DFT results

orthorhombic Sn$_2$V$_2$CGe$_3$ (space group Pmm2, orthorhombic) by PBEsol => net magnetic moment μ 0.0 μ_B/atom
cubic MnPd$_2$Ga (space group Fm$\bar{3}$m, cubic) by HSE06 => net magnetic moment μ 1.2 μ_B/atom
V2Fe3Al (space group P4/mmm) by r²SCAN => net magnetic moment μ 0.2 μ_B/atom
cubic PtMn (space group Pm$\bar{3}$m, cubic), same cell size and shape as NiMn by r2SCAN-L => net magnetic moment μ 2.2 μ_B/atom
cubic MnGa$_4$ (space group Im$\bar{3}$m, cubic) by PBEsol => net magnetic moment μ 0.0 μ_B/atom
monoclinic Na$_4$IrO$_4$ (space group C2/m, monoclinic) by HSE06 => net magnetic moment μ 0.3 μ_B/atom
trigonal Pd$_4$CuIn (space group P3m1, trigonal), same cell size and shape as Ag$_4$CuIn by HSE06 => net magnetic moment μ 0.1 μ_B/atom
rhombohedral V$_3$Mo$_3$Ni$_2$ (space group R32, rhombohedral) by r²SCAN => net magnetic moment μ 0.3 μ_B/atom
tetragonal La$_2$FeAlO$_6$ (space group I4/m, tetragonal) by PBEsol (remark: not the ground state; doubtful: two programs disagree under PBEsol) => net magnetic moment μ 0.5 μ_B/atom
RuSF (space group P3m1) by rVV10 => net magnetic moment μ 0.2 μ_B/atom
Sc3VO4Cl4 (space group Fmm2) by HSE12 => net magnetic moment μ 0.2 μ_B/atom
tetragonal MgSc$_3$Co$_2$ (space group P4/mmm, tetragonal) by r2SCAN+rVV10 => net magnetic moment μ 0.2 μ_B/atom
rhombohedral CsErS$_2$ (space group R$\bar{3}$m, rhombohedral) by HSEsol => net magnetic moment μ 0.8 μ_B/atom
CsCl-type FeV, -3% biaxial (001) strain at constant perpendicular cell length by LDA => net magnetic moment μ 0.3 μ_B/atom; vs experimental value: unstrained FeV (CuZn type, Pm-3m): saturation moment per atom = 0.49 μB (0 K, ordered state)
trigonal Hf$_2$VSe$_4$Te$_2$ (space group P3m1, trigonal), same cell size and shape as Hf$_2$SnSe$_4$Te$_2$ by r2SCAN+rVV10 => net magnetic moment μ 0.1 μ_B/atom
tetragonal CoCu$_5$ (space group P4/mmm, tetragonal), under uniaxial strain of +2.25% in the [001] direction, other dimensions fixed by optB88-vdW => net magnetic moment μ 0.3 μ_B/atom
trigonal Co$_3$NiCu$_8$ (space group P$\bar{3}$m1, trigonal) by BEEF-vdW => net magnetic moment μ 0.4 μ_B/atom
YScCu (space group I4mm), on the lattice of YScAg by PBEsol => net magnetic moment μ 0.1 μ_B/atom
tetragonal LuMn$_2$Si$_2$ (space group I4/mmm, tetragonal) by optB88-vdW+U => net magnetic moment μ 0.7 μ_B/atom
monoclinic CuNiGe$_3$O$_8$ (space group Cm, monoclinic), -2.25% (100) biaxial strain by PBEsol+SOC => net magnetic moment μ 0.2 μ_B/atom
tetragonal Rb$_2$MnGeS$_4$ (space group I$\bar{4}$2m, tetragonal) by r2SCAN+rVV10 => net magnetic moment μ 0.0 μ_B/atom
cubic TiFeCoSi (space group F$\bar{4}$3m, cubic), same cell size and shape as CrFeCoSi by BEEF-vdW => net magnetic moment μ 0.2 μ_B/atom; vs experimental value: unstrained TiFeCoSi (F-43m): saturation moment per atom = 0.3108 μB (magnetometry)
Ni3Sn-type Ni$_3$In by HLE17 => net magnetic moment μ 0.0 μ_B/atom
orthorhombic Ni$_2$PdO$_4$ (space group Cmmm, orthorhombic) by optB86b-vdW+SOC (remark: not the ground state) => net magnetic moment μ 0.5 μ_B/atom